When trigonal Sr3RuFe2O9 [P-3m1, No. 164] ((11-20) biaxial strain, ε = -0.5%) is calculated with HSE, the magnetic moment per atom is 0.8 μB/atom.

When tetragonal YFeB [P4/nmm, No. 129] ((001) biaxial strain, ε = +2%) is calculated with LDA (remark: doubtful), the magnetic moment per atom is 0.0 μB/atom.

We ran r2SCAN+D3(BJ) on V2Sn3Se10 [P-3m1] (at 8 GPa) and found that its magnetic moment per atom is 0.2 μB/atom.

We ran GGA-PBEsol on tetragonal Fe3Ir4 [I4/mmm, No. 139] (remark: doubtful) and found that its magnetic moment per atom is 0.9 μB/atom.

When MnPtCu2 [P4/mmm] (at 2.5 GPa) is calculated with LDA+SOC, the magnetic moment per atom is 1.1 μB/atom.

When Pd2Fe3Ni2 [R3m] is calculated with r2SCAN+rVV10, the magnetic moment per atom is 1.6 μB/atom.

We ran GGA-PBEsol on Cr3Co [Pm-3n] and found that its magnetic moment per atom is 0.3 μB/atom.

When monoclinic PdNi5 [C2/m, No. 12] (AFM, alternating (010) planes) is calculated with SOGGA, the magnetic moment per atom is 0.0 μB/atom.

When MnRhCoGe [F-43m] (+1% uniaxial strain along [111]) is calculated with AM05, the magnetic moment per atom is 1.2 μB/atom. In experiments on MnRhCoGe (LiMgPdSn-type (Y-type) cubic Heusler, F-43m), the saturation moment per atom is 1.225 μB (5 K, vibrating sample magnetometry up to 50 kOe).

We ran GGA-PBEsol on tetragonal FeIr4AgGa2 [P4/mmm, No. 123] and found that its magnetic moment per atom is 0.5 μB/atom.

We ran LDA on hcp Ni [P63/mmc, No. 194] (uniaxial [0001] strain of +3%) and found that its magnetic moment per atom is 0.6 μB/atom. As measured, unstrained Ni (Fm-3m) has a saturation moment per atom of 0.616 μB (near 0 K).

When tetragonal GdSn3 [P4/mmm, No. 123] (uniaxial [110] strain of -1.5%) is calculated with r²SCAN, the magnetic moment per atom is 0.0 μB/atom.

When FeCo2Ga [Fm-3m] (at 6 GPa) is calculated with BEEF-vdW, the magnetic moment per atom is 1.3 μB/atom. Measurements on FeCo2Ga (Fm-3m) at ambient pressure find a saturation moment per atom of 1.29 μB (at 4.2 or 5 K).

When rhombohedral SrCuF6 [R-3m, No. 166] is calculated with WC (remark: doubtful: the run may have ended in a false, metastable or unconverged electronic or spin state), the magnetic moment per atom is 0.0 μB/atom.

When orthorhombic BaFePtP2 [F222, No. 22] (uniaxial [110] strain of -3%) is calculated with r²SCAN, the magnetic moment per atom is 0.0 μB/atom.

When MnCoNi2B4 [Pm] is calculated with LDA, the magnetic moment per atom is 0.0 μB/atom.

When monoclinic Fe2Pd5 [C2/c, No. 15] is calculated with EV93, the magnetic moment per atom is 1.1 μB/atom.

When monoclinic Ni7Ag4 [C2/m, No. 12] is calculated with r²SCAN, the magnetic moment per atom is 0.4 μB/atom.

When tetragonal FeCo2Ni [I-4m2, No. 119] ((001) biaxial strain, ε = -0.8%) is calculated with r²SCAN, the magnetic moment per atom is 1.8 μB/atom.

We ran PBEsol+U on monoclinic TlCrIO6 [C2, No. 5] (two-up, one-down spin sequence) and found that its magnetic moment per atom is 0.1 μB/atom.

When rhombohedral Ba2LaRuO6 [R-3, No. 148] (uniaxial [0001] strain of +2%) is calculated with HSE, the magnetic moment per atom is 0.3 μB/atom.

When tetragonal Ca2CrO3Br [P4/nmm, No. 129] is calculated with PBEsol+SOC (remark: not the ground state), the magnetic moment per atom is 0.4 μB/atom.

When orthorhombic Fe5Co2Ni [Cmm2, No. 35] is calculated with r²SCAN, the magnetic moment per atom is 2.2 μB/atom.

We ran GGA-PBEsol on Fe4IrAl5 [P4/mmm] (+0.8% biaxial strain in the (001) plane) and found that its magnetic moment per atom is 0.3 μB/atom.